Simulation summary

crystal; symmetry; case; functional; remark; result; expt.
rhombohedral Co₂Fe₃; R-3m, rhombohedral; (0001) face, 12.3 Å thin film; GGA-PBE; -; specific surface energy 2.56 J/m²; -
rhombohedral Ga₂InAlO₆; R3, rhombohedral; neutral V(O) (site 1 of 2), 40-atom cell, chemical potentials of the pure elements; r²SCAN+D3(BJ)-ATM; -; E_form 4.61 eV; -
tetragonal calcium ruthenium trioxide; I4/mcm, tetragonal; -; GGA-PBEsol; -; cell volume per atom 11.3 Å³/atom; CaRuO3 (Pnma): volume 11.29 Å³/atom (diffraction)
Li3Zn2SbO6; C2/m; neutral Li-on-Zn antisite, 36-atom cell, from the pure elements; PET-OMat-S (machine-learned potential); -; E_form -0.52 eV; -
rhombohedral Al₃GaAs₃Sb; R3m, rhombohedral; neutral As(Ga), 32-atom simulation cell; r²SCAN; -; "mean outward NN displacement Δr around the defect 0.124 Å; maximum host-atom displacement 0.193 Å"; -
rhombohedral BiBa₃NaO₆; R-3c, rhombohedral; -; HSE06+D3(BJ); -; calculated bandgap 3.61 eV; -
CdCl2-type nickelous iodide; -; -; DFT-LDA; not the ground state; maximum site-projected spin moment 1.132 μB; ordered moment 1.6 μB (for Ni, at 4.2 K)
LuCu5; F-43m; Zn substituting for Cu (16-fold site), 1 in 20; r²SCAN; -; density of states N(E) averaged over approximately E_F ± 0.4 eV 0.458 states/eV per atom; -
ZrTe2; P-3m1; sheet, 2 layers; GGA-PBEsol; -; density of states N(E) averaged over approximately E_F ± 0.2 eV 0.330 states/eV per atom; -
rhombohedral Lu₂PBi; R-3m, rhombohedral; -; GGA-PBE; -; "density of states N(E) averaged over approximately E_F ± 0.2 eV 0.318 states/eV per atom; ⟨v_F⟩ 5.640 10⁵ m/s"; -
orthorhombic HfZrO₄; Pmmn, orthorhombic; (010) face, 5.3 Å thin film; GGA-PBE; -; valence band maximum below the vacuum level 4.78 eV; -
trigonal MoSeTe; P-3m1, trigonal; freestanding sheet, 4L; HSE06@PBE; -; calculated direct band gap 1.742 eV; -
orthorhombic Ta₃CN₂; Amm2, orthorhombic; Bi(Ta) (3-fold site), x_Bi = 16.7%; DFT-LDA; -; density of states N(E) averaged over approximately E_F ± 0.4 eV 0.336 states/eV per atom; -
trigonal Si₂GeSn; P3m1, trigonal; -; r²SCAN; -; density of states N(E) averaged over approximately E_F ± 0.4 eV 0.077 states/eV per atom; -
orthorhombic NiGe; Pnma; (010) surface, 7.0 Å film; MACE-MPA-0 (machine-learned potential); -; specific surface energy 1.34 J/m²; -
rhombohedral Ti₄C₃N; R-3m, rhombohedral; (11-20) face, 7.6 Å thin film; GGA-PBEsol; -; specific surface energy 3.74 J/m²; -
cubic boron monoarsenide; F-43m, cubic; -; HSE06@PBE; -; calculated direct band gap 4.098 eV; smallest direct gap 4.12 eV (298 K, ellipsometry)
FeNi; -; (101) thin film, ca. 8 Å thick; GGA-PBEsol; -; net magnetization 1.72 μ_B/atom; -
Ti2SiGe; C2/m; (010) surface, 7.3 Å film; GGA-PBEsol; -; specific surface energy 1.81 J/m²; -
Ta3NbS7Se; P3m1; I substituting for Se, 1 in 4; PBE+D3(BJ); doubtful; density of states N(E) averaged over approximately E_F ± 0.4 eV 0.603 states/eV per atom; -
HfZr2Si3O12; P2; -; r²SCAN; -; "directionally averaged hole effective mass (harmonic mean) 2.546 m_0; mixing energy relative to HfSiO₄ and ZrSiO₄ in the P2 structure -1.122 meV per atom"; -
Bi2O2S; I4/mmm; -; GGA-PBEsol; -; cell volume per atom 17.4 Å³/atom; -
monoclinic AlGa₄InN₆; Cm, monoclinic; (010) face, 14.7 Å thin film; PBE0@PBE; -; conduction band minimum below the vacuum level 3.60 eV; -
α-cristobalite germanium(IV) oxide; P4₁2₁2, tetragonal; Al(Ge), 1 out of 8; GGA-PBE; doubtful; substitution energy -1.19 eV; -
orthorhombic Al₂Ga₂Sr; Imm2, orthorhombic; neutral Sr(Al) (5-fold site), 25-atom simulation cell; PBE+D3(BJ); -; density of states N(E) averaged over approximately E_F ± 0.4 eV 0.253 states/eV per atom; -
hexagonal Cd₂Th; P6/mmm, hexagonal; (11-20) face, 15.1 Å thin film; GGA-PBEsol; -; specific surface energy 1.13 J/m²; -
trigonal GaIn₃Se₃S; P3m1, trigonal; -; HSE; -; "calculated largest E_g near the Fermi energy 1.145 eV; calculated energy of the lowest unoccupied state relative to the highest occupied state 1.145 eV"; -
orthorhombic Cr₂PAs; Pmn2₁, orthorhombic; (100) face, 6.2 Å thin film; PW91; doubtful; work function Φ 4.50 eV; -
CuPt-type AlInP₂; -; -; HSE; -; calculated direct band gap 2.260 eV; Al0.5In0.5P (alloy, F-43m): smallest direct gap 2.61 eV (film, 6e+17 carriers per cm³, p-type cladding layer in laser structure, photoreflectance)
Ca2PI; R-3m; (11-20) surface, 12.9 Å film; DFT-LDA; -; conduction band minimum below the vacuum level 2.68 eV; -
HfZrSi2O8; I-4m2; -; GGA-PBEsol; -; "lattice parameter a 6.599 Å; unit cell dimension c 5.972 Å"; -
Al2Ga4P3As3; P1; -; PET-MAD-S 1.6 (machine-learned potential); -; "G_VRH 43.71 GPa; Young's modulus (Voigt–Reuss–Hill average) 109.0 GPa; highest phonon frequency at q = 0 for the cell used in the calculation 410.3 cm-1; mixing energy relative to Al₂PAs and Ga₂PAs in the R3m structure 1.687 meV per atom; Hill-averaged Poisson ratio 0.247; empirically predicted hardness H_V 6.601 GPa"; -